Simulation summary

Formula & Symmetry & System & expt. & Theory & Remark & Result \\
\hline
Pd3Pb & Pm-3m & - & a = 4.01 Å (L1_2 (AuCu3 type)) & r2SCAN0 & - & cell length a 4.047 Å \\
tiemannite (HgSe) & - & - & volume 27.98 Å³/atom (diffraction) & optB88-vdW & - & V/N 30.5 Å3/atom \\
CsSmGeSe4 & P212121 & - & - & LDA & - & ΔEf -1.16 eV per atom \\
pyrite FeS2 & - & - & C44 109.4 GPa (single crystal, 300 K) & r2SCANh & - & c33 387 GPa; c44 123 GPa; c66 123 GPa \\
perovskite SmScO3 & - & on the r2SCAN structure & - & r2SCAN with independent particles and HSE06's gap & - & electronic contribution to the dielectric constant 4.08 \\
TbB4 & P4/mbm, #127 & - & a = 7.119, c = 4.029 Å (tetragonal) & vdW-DF3-opt2 & - & cell length a 7.087 Å; length of lattice vector c 4.011 Å \\
NdB4 & P4/mbm, #127 & - & a = 7.22, c = 4.103 Å (295 K, powder XRD) & r2SCANh & - & cell length a 7.230 Å; length of lattice vector c 4.117 Å \\
K2NiF4-type Sr2RuO4 & - & - & - & SCAN & - & incompressibility 154 GPa \\
OsSb2 & Pnnm & - & volume 21.26 Å³/atom (diffraction) & revPBE & - & V/N 22.3 Å3/atom \\
KZn4(BO3)3 & P2/c & - & - & PBE & - & cell length a 7.031 Å; length of lattice vector b 5.047 Å; length of lattice vector c 12.783 Å; β 94.11 degrees \\
half-Heusler DyNiSb & - & - & volume 20.92 Å³/atom (diffraction) & PBE & - & V/N 21.4 Å3/atom \\
Mg4Nb2O9 & P-3c1 & - & - & revPBE+D3 & of the electrons alone, at long wavelengths & n 2.01; linear birefringence 0.0211 \\